Computed values

formula; space group; case; method; remark; result; experiment
Pt3In5Ga; I-4m2; -; AM05; -; density of states within about 0.2 eV of the Fermi level 0.420 states/eV per atom; -
NaAlSi; P4/nmm; neutral Na on the Al site, 24-atom cell; DFT-LDA; -; density of states within about 0.4 eV of the Fermi level 0.237 states/eV per atom; -
HfWTe8; P422; (100) face, 6.5 Å film; DFT (PBEsol); -; surface energy 0.22 J/m²; -
NiAg2Cu2Al5; Cm; (010) face, 6.1 Å film; DFT (PBE); doubtful: it includes the strain energy of another functional's geometry; surface energy 1.17 J/m²; -
MgCd2O3; P3m1; (11-20) surface, 3.5 Å film; DFT (PBE); -; "mean distance to the nearest neighbour 1.975 Å; distance between the film's outermost nuclei 2.054 Å; shortest distance between two atoms 1.868 Å"; -
GeCrTe3; R-3; 2D slab, 2 layers; r²SCAN+D3(BJ); -; cleavage energy 0.34 J/m²; -
Pt; Fm-3m; (110) surface, 6.9 Å film; RPBE+SOC; doubtful: it includes the strain energy of another functional's geometry; surface energy 1.59 J/m²; Pt (Fm-3m): mean surface energy 2.49 J/m² (by extrapolating the liquid's surface tension to 0 K)
HAlO2; Cmc21; -; HSEsol; -; "calculated widest gap near the Fermi level 7.027 eV; calculated gap between filled and empty levels 7.027 eV"; -
Pb12S10TeSe; C2/m; -; DFT (PBE); -; volume 28.0 Å³ per atom; -
Ge4S2TeSe; Pm; -; rVV10; -; volume 25.0 Å³ per atom; -
Re2MoO9; Cmmm; -; MACE-MPA-0 (machine-learned potential); -; "shear modulus (Hill average) 94.04 GPa; Young's modulus (Hill average) 236.4 GPa; highest zone-centre vibration of the computed cell 770.4 cm⁻¹"; -
NbWS4; Cm; sheet, 1 layer; rSCAN; -; density of states within about 0.2 eV of the Fermi level 0.445 states/eV per atom; -
Ge3S2Se3Te; -; 2D slab; HSE06 hybrid DFT; doubtful: this k-mesh is coarse for a metal; work function 5.57 eV; -
Ba3Al2Si2; Immm; (010) surface, 12.8 Å film; DFT (PBE); -; density of states within about 0.2 eV of the Fermi level 0.670 states/eV per atom; -
VPt2Se6; C2/m; sheet, 1 layer; PBE+D3(BJ); doubtful: the cell's symmetry or starting geometry may have kept it from a lower structure; "mean distance to the nearest neighbour 2.514 Å; height between the outermost atoms 2.956 Å"; -
Mg2ZnO3; P-3m1; Sb substituting for Zn, 1 in 6; r2SCAN meta-GGA; -; substitution energy 4.12 eV; -
MgSiSb2; Pna21; (010) face, 13.5 Å film; MACE-MPA-0+D3(BJ) (machine-learned potential); -; surface energy 0.59 J/m²; -
Sn3PbSe3S; P4/mmm; -; DFT (PBEsol); -; bulk modulus 58 GPa; -
Al4P3Sb; P1; S substituting for P (site 2 of 3), 1 in 12; r2SCAN meta-GGA; -; "calculated widest gap near the Fermi level 1.002 eV; calculated gap between filled and empty levels 0.000 eV"; -
Ti2Cl3Br3; -; Ru substituting for Ti in a sheet, 1 in 8; DFT (PBE); -; substitution energy 3.53 eV; -
L12 Pt3Fe; Pm-3m; Ru substituting for Fe, 12.5% Ru; DFT (PBEsol); "not the ground state; doubtful"; "density of states within about 0.4 eV of the Fermi level 1.050 states/eV per atom; spin polarisation near the Fermi level -29.54 %; net spin moment of the cell 28.57 μB; largest spin moment on one atom 3.342 μB"; -
In4S4TeSe; P1; -; HSE03; doubtful: it includes the strain energy of another functional's geometry; energy of mixing from In2S2Se and In2S2Te in the C2 structure 2.593 meV/atom; -
Ag3Sb; Pmmn; Pb substituting for Ag (site 1 of 2), 4.17% Pb; DFT (PBEsol); -; density of states within about 0.4 eV of the Fermi level 0.268 states/eV per atom; -
laurionite-type HPbOBr; -; (100) face, 7.3 Å film; LAK; -; electron affinity 3.46 eV; -
KNaTe; Pnma; (001) face, 18.8 Å film; PBE0@PBE; -; calculated band gap 3.21 eV; -
TaMoAs2I2; Cm; 2D slab, 1 layer; PBE+D3(BJ); -; formation energy 0.02 eV per atom; -
Ti3CN2; I4/mmm; -; DFT-LDA; -; density of states within about 0.2 eV of the Fermi level 0.357 states/eV per atom; -
YScN2; C2/m; -; DFT (PBEsol); doubtful: it includes the strain energy of another functional's geometry; formation energy -1.98 eV per atom; -
1T-hafnium disulphide; -; neutral H interstitial, 27-atom cell, S-rich; PBE+D3(BJ); -; formation energy 0.76 eV; -
MoGe2 (molybdenum digermanide); Pnma; (100) face, 6.3 Å film; DFT (PBE); doubtful: it includes the strain energy of another functional's geometry; surface energy 1.72 J/m²; -
La3CuGeSe7; P63; -; DFT (PBEsol); -; "lattice constant a 10.63 Å; lattice constant c 6.083 Å"; a = 10.725, c = 6.133 Å (diffraction)
TiSi3C4; P3m1; -; DFT (PBEsol); -; "elastic constant C13 95.75 GPa; elastic constant C33 406.3 GPa; elastic constant C44 48.87 GPa; Poisson's ratio (Hill average) 0.295; longitudinal speed of sound in a polycrystal 9.876 km/s; transverse speed of sound in a polycrystal 5.328 km/s"; -